First-principles data

formula & symmetry & case & theory & cell volume per atom [Å³ per atom] & expt. \\
\hline
4H-ZnS & - & -3% uniaxial strain along [1-100] & Stillinger-Weber (force field) & 19.7 & unstrained ZnS (4-layer polytype, P63mc): volume 19.81 Å³/atom (diffraction) \\
Mo$_{4}$Ti$_{3}$ & I4/mmm, no. 139 & -1.6% biaxial strain in the (001) plane & HSE06 & 15.6 & - \\
CoRh$_{2}$ & C2/m, no. 12 & - & PBEsol & 12.6 & - \\
PdTiGe & P$\bar{6}$m2, no. 187 & - & PET-OMat-S (machine-learned potential) & 15.6 & PdTiGe (P-62m): volume 15.52 Å³/atom (293 K, diffraction) \\
In$_{5}$LiS$_{4}$Se$_{4}$ & P$\bar{4}$2m, no. 111 & +1% uniaxial strain along [110] & r2SCAN & 27.0 & - \\
AlPd$_{7}$ & I4/mmm, no. 139 & -1.6% biaxial strain in the (001) plane & MEAM (force field) & 14.2 & - \\
TaVMo & Imma & - & MACE-MPA-0 (machine-learned potential) & 15.8 & - \\
cesium copper iridium iodide (Cs$_2$CuIrI$_6$) & Fm$\bar{3}$m & - & MACE-MPA-0 (machine-learned potential) & 37.0 & - \\
Pt$_{2}$Ti$_{4}$Si$_{3}$Ge & Amm2, no. 38 & - & HSE06 & 14.8 & - \\
Ir$_{3}$UB$_{2}$ & P6/mmm, no. 191 & - & PET-OMat-S (machine-learned potential) & 13.6 & volume 13.24 Å³/atom (diffraction) \\
HfSnPtS6 & P-31c & - & rev-vdW-DF2 & 22.0 & - \\
Al$_{3}$In$_{4}$As$_{4}$Sb$_{3}$ & R3m, no. 160 & - & PET-OMAD-S (machine-learned potential) & 28.5 & - \\
AlIn$_{4}$N$_{4}$As & R3m, no. 160 & - & r2SCAN & 16.6 & - \\
Sn$_{3}$TiS$_{8}$ & R$\bar{3}$m, no. 166 & -1% biaxial strain in the (11-20) plane & r2SCAN & 22.5 & - \\
Ti$_{3}$ScP$_{2}$ & I4mm, no. 107 & - & PET-OMat-S (machine-learned potential) & 15.7 & - \\
Ni2CuGa & P4/mmm & - & WC & 11.4 & - \\
CuIrBa$_{2}$O$_{6}$ & Fm$\bar{3}$m, no. 225 & - & LDA & 12.5 & - \\
Li$_{4}$HfSc$_{5}$ & P4/mmm, no. 123 & - & r²SCAN+rVV10 & 21.5 & - \\
Zn$_{2}$Ba & Imma, no. 74 & - & HISS & 26.8 & - \\
Ir & - & +1.5% biaxial strain in the (110) plane & optB88-vdW & 15.0 & unstrained Ir (Fm-3m): volume 14.15 Å³/atom (diffraction) \\
PbGe$_{2}$Si$_{5}$ & Pmm2, no. 25 & at 4 GPa & PET-OMat-S (machine-learned potential) & 22.2 & - \\
monoclinic benzene (C$_{6}$H$_{6}$) & P2$_{1}$/c, no. 14 & - & r²SCAN+D3(BJ)-ATM & 9.3 & volume 9.30 Å³/atom (298 K, diffraction) \\
SnZnCu$_{2}$Se$_{2}$Te$_{2}$ & P1, no. 1 & - & PET-OMat-S (machine-learned potential) & 26.5 & - \\
MgCd$_{5}$Se$_{4}$Te$_{2}$ & P3m1, no. 156 & - & SOGGA & 29.5 & - \\